Computed values

According to PW91, AgRu3 (No. 221) (lattice fixed to that of Ru3Rh) has an electronic DOS in a window of about ±0.2 eV centered on the Fermi energy of 1.459 states/eV per atom, an average Fermi velocity of 3.543 10⁵ m/s, a spin polarization ratio near the Fermi energy of 16.49 % and a largest atomic spin magnetic moment of 0.369 μB.
According to DFT-r2SCAN, Ba2TiRuO6 (P4/mmm) has an electronic DOS in a window of about ±0.2 eV centered on the Fermi energy of 0.395 states/eV per atom.
According to DFT-PBE, VS2 (No. 58) has an electronic DOS in a window of about ±0.2 eV centered on the Fermi energy of 0.795 states/eV per atom, a spin polarization ratio near the Fermi energy of 17.27 % and a largest atomic spin magnetic moment of 0.182 μB.
At the WC level, PbCaFeNbO6 (F-43m) shows an electronic DOS in a window of about ±0.2 eV centered on the Fermi energy of 0.414 states/eV per atom, a spin polarization ratio near the Fermi energy of -98.43 % and a largest atomic spin magnetic moment of 0.953 μB.
According to DFT-PBE, AuSb4 (No. 68) (remark: doubtful) has an electronic DOS in a window of about ±0.2 eV centered on the Fermi energy of 0.436 states/eV per atom.
At the DFT-r2SCAN level, Mo2RhPt (No. 156) shows an electronic DOS in a window of about ±0.2 eV centered on the Fermi energy of 1.005 states/eV per atom.
According to LAK, NdFeO3 (No. 221) (at 10 GPa) (remark: not the ground state) has an electronic DOS in a window of about ±0.2 eV centered on the Fermi energy of 1.302 states/eV per atom, a spin polarization ratio near the Fermi energy of 74.09 % and a largest atomic spin magnetic moment of 3.340 μB. When NdFeO3 (Pnma) at ambient pressure is measured, the ordered moment is 4.57 μB (for Fe, 43 K, neutron powder diffraction).
According to PBE+D3(BJ), AuSbPI (No. 26) (at 2 GPa) has an electronic DOS in a window of about ±0.2 eV centered on the Fermi energy of 0.476 states/eV per atom.
According to DFT (LDA), ordered IrAuGa1.5Al1.5 (No. 6) has an electronic DOS in a window of about ±0.2 eV centered on the Fermi energy of 0.213 states/eV per atom.
At the DFT (LDA) level, Ir2Au2Ga3Sn3 (No. 6) shows an electronic DOS in a window of about ±0.2 eV centered on the Fermi energy of 0.281 states/eV per atom.
At the DFT-PBEsol level, TiMoSSe3 (P3m1) (on the lattice of WMoSSe3) (remark: doubtful) shows an electronic DOS in a window of about ±0.2 eV centered on the Fermi energy of 0.292 states/eV per atom.
According to DFT (LDA), Ti3CN2 (No. 164) (+1.5% biaxial (0001) strain at constant perpendicular cell length) has an electronic DOS in a window of about ±0.2 eV centered on the Fermi energy of 0.387 states/eV per atom, a total energy per atom referenced to zero strain of 8.989 meV per atom and an average in-plane stress (tensile positive) of 10.47 GPa.
According to DFT-r2SCAN, Al (No. 167) has an electronic DOS in a window of about ±0.2 eV centered on the Fermi energy of 0.391 states/eV per atom.
At the WC level, Tb2BiO2 (No. 139) shows an electronic DOS in a window of about ±0.2 eV centered on the Fermi energy of 2.340 states/eV per atom, a spin polarization ratio near the Fermi energy of -94.57 % and a largest atomic spin magnetic moment of 5.846 μB.
At the PW91 level, Au3CuSn4 (No. 10) (under biaxial strain of -0.8% in the (010) plane) shows an electronic DOS in a window of about ±0.2 eV centered on the Fermi energy of 0.332 states/eV per atom.
At the DFT (LDA) level, ordered NiGe0.25Si0.75 (No. 146) shows an electronic DOS in a window of about ±0.2 eV centered on the Fermi energy of 0.325 states/eV per atom.
At the DFT (LDA) level, SnCSi (No. 8) shows an electronic DOS in a window of about ±0.2 eV centered on the Fermi energy of 0.252 states/eV per atom.
At the DFT-PBE level, KTi2TaO6 (P4mm) (at 5 GPa) (remark: not the ground state) shows an electronic DOS in a window of about ±0.2 eV centered on the Fermi energy of 0.216 states/eV per atom, a spin polarization ratio near the Fermi energy of 68.78 % and a largest atomic spin magnetic moment of 0.965 μB.
At the SCAN level, Ru shows an electronic DOS in a window of about ±0.2 eV centered on the Fermi energy of 0.747 states/eV per atom.
According to DFT (LDA), TiMo3CN3 (No. 156) has an electronic DOS in a window of about ±0.2 eV centered on the Fermi energy of 0.298 states/eV per atom.
At the PBEsol+D3 level, ordered Ge0.5SiSn0.5C (No. 44) shows an electronic DOS in a window of about ±0.2 eV centered on the Fermi energy of 0.256 states/eV per atom.
According to DFT-r2SCAN, ZrRuN2 (No. 156) (at 10 GPa) has an electronic DOS in a window of about ±0.2 eV centered on the Fermi energy of 0.387 states/eV per atom.
At the PW91 level, AgCu2Au (No. 156) (under biaxial strain of -1.2% in the (10-10) plane) shows an electronic DOS in a window of about ±0.2 eV centered on the Fermi energy of 0.291 states/eV per atom and an average Fermi velocity of 11.24 10⁵ m/s.
At the DFT-PBEsol level, ordered Ta0.25Nb0.75N (No. 25) shows an electronic DOS in a window of about ±0.2 eV centered on the Fermi energy of 0.193 states/eV per atom.
According to DFT-r2SCAN, BaSrFeBiO6 (F-43m) (at 4 GPa) (remark: not the ground state; doubtful) has an electronic DOS in a window of about ±0.2 eV centered on the Fermi energy of 0.089 states/eV per atom and a spin polarization ratio near the Fermi energy of 42.03 %.
At the DFT-PBE level, ordered Ta0.5Nb0.5N (No. 25) shows an electronic DOS in a window of about ±0.2 eV centered on the Fermi energy of 0.063 states/eV per atom.
At the DFT-r2SCAN level, AuMnP (No. 189) shows an electronic DOS in a window of about ±0.2 eV centered on the Fermi energy of 0.581 states/eV per atom, a spin polarization ratio near the Fermi energy of -22.35 % and a largest atomic spin magnetic moment of 4.041 μB.
At the r2SCAN+rVV10 level, B2 NiAl shows an electronic DOS in a window of about ±0.2 eV centered on the Fermi energy of 0.402 states/eV per atom, an average Fermi velocity of 7.530 10⁵ m/s, a Drude plasma energy ħω_p averaged over directions of 7.323 eV and a product of resistivity and electron mean free path, averaged over directions of 7.292 10⁻¹⁶ Ω m².
At the DFT-PBEsol level, TaMo2CN2 (No. 8) (+1.6% biaxial (100) strain at constant perpendicular cell length) shows an electronic DOS in a window of about ±0.2 eV centered on the Fermi energy of 0.303 states/eV per atom, a total energy per atom referenced to zero strain of 13.40 meV per atom and an average in-plane stress (tensile positive) of 12.79 GPa.
At the WC level, YScIn2N4 (No. 123) shows an electronic DOS in a window of about ±0.2 eV centered on the Fermi energy of 0.008 states/eV per atom.
According to DFT (LDA), AsSb3 (No. 8) (under biaxial strain of +1% in the (100) plane) (remark: doubtful) has an electronic DOS in a window of about ±0.2 eV centered on the Fermi energy of 0.113 states/eV per atom.
At the DFT-PBE level, a two-dimensional (2D) nanosheet of ordered ZrS0.5Se1.5 (lattice fixed to that of Mo2SSe3) (remark: doubtful) shows an electronic DOS in a window of about ±0.2 eV centered on the Fermi energy of 0.415 states/eV per atom.